We ran r2SCAN on tetragonal BaLi2NaH5 (P4/mmm) and found that its mean atomic volume is 12.5 Å^3/atom. When tetragonal BiYO2Cl2 (P4mm) is calculated with r2SCAN, the mean atomic volume is 17.8 Å^3/atom. We ran r2SCAN on LaIr2P (P6222) and found that its magnetic moment per atom is 0.00 μ_B/atom. We ran PBEsol on hexagonal BaGeSi3O9 (P-6c2) and found that its mean atomic volume is 12.9 Å^3/atom. We ran r2SCAN on Mg3Pd (P63/mmc) and found that its magnetic moment per atom is 0.00 μ_B/atom. When Ru2VSi (Fm-3m) is calculated with r2SCAN (remark: the magnetic order is undecided), the magnetic moment per atom is 0.00 μ_B/atom. When the (001) surface of monoclinic NbO2Br (P2_1/m) is calculated with HSE06, with the vacuum from r2SCAN+rVV10, the IP (HSE06) is 7.91 eV and the HSE06 electron affinity is 5.16 eV. We ran r2SCAN on LaYAl2O6 (P21/m) and found that its ε_elec from r2SCAN is 4.12. We ran drift-diffusion with capture rates from HSE06-corrected PBE levels and PBE couplings on a 2 µm silicon layer with tellurium impurities and a doping concentration of 8×10^15 cm^-3 and found that its log₁₀ Jd is -19.2 A/cm². When Th4CN3 (Pm-3m) is calculated with r2SCAN, the calculated bandgap energy is 0.00 eV. We ran r2SCAN on TiSnO3 (R-3c) and found that its calculated bandgap energy is 0.91 eV. Measurements on TiSnO3 (R-3) find a band gap of 1.82 eV (powder, diffuse reflectance). We ran r2SCAN on diamond (111) terminated with 2/3 N and 1/3 Cl under +1.5% strain and found that its surface ionization potential is 6.82 eV and its surface electron affinity is 2.54 eV.